DFT results

Sc3CoPt2 (P4/mmm)
functional: DFT-PBEsol
near-Fermi-level density of states (DOS, window half-width ≈ 0.2 eV): 0.592 states/eV per atom
spin polarization near the Fermi level: -3.66 %
maximum local spin moment: 0.593 Bohr magnetons
magnetocrystalline anisotropy K per atom (K > 0 for an easy axis): 0.017 meV per atom
magnetocrystalline anisotropy energy density (positive for an easy axis): 0.164 MJ/m³
local orbital moment on the most magnetic species: 0.040 Bohr magnetons

orthorhombic SnSi3O8 (Immm), -2.25% strain applied along the [100] axis
functional: MACE-MPA-0 (machine-learned potential)
volume: 9 Å³/atom

trigonal HfMo2Se8 (P-3m1)
functional: rVV10
calculated E_gap: 0.2 eV

hexagonal Ag3Sn (P63/mmc)
functional: DFT-PBEsol
formation energy per atom: 0.0 eV/atom
measured: Ag3Sn (Pmmn): formation enthalpy = -18.76 kJ/mol (298.15 K, solid-state EMF at 327-427 K)

Rh3Co4Ni (Pmm2)
functional: DFT-PBEsol
net spin moment: 1.1 μB/atom

cubic YGaF6 (Fm-3m)
functional: AM05
calculated E_gap: 6.5 eV

hexagonal NbS (P-6m2)
functional: rev-vdW-DF2
volume: 16 Å³/atom
measured: volume = 15.55 Å³/atom (diffraction)

rhombohedral NaLaTl2I6 (R3)
functional: DFT-PBEsol
ΘD (elastic): 77.21 K